## CuAl2-type Zr₂Ni
DFT-LDA results
volume: 17.1 Å³ per atom
observed: volume = 18.47 Å³/atom (diffraction)